Simulation summary

[GGA-PBEsol] SnSi4Ge5 in Cm, +2.4% uniaxial strain parallel to [001] (remark: doubtful: the gap is so narrow that the bands may be inverted): harmonic average of the effective mass of holes over crystal directions = 0.096 m_0
[PET-OMAD-S (machine-learned potential)] Hg4ZnTe5 in I-4m2, under biaxial strain of +1.5% in the (110) plane: V/N = 33.5 Å3/atom
[WC] KAgO in F-43m: V/N = 17.7 Å3/atom [lab value: KAgO (I-4m2): volume = 22.34 Å³/atom (diffraction)]
[WC] Sb2AlP3 in P3m1: electronic DOS in a window of about ±0.2 eV centered on the Fermi energy = 0.191 states/eV per atom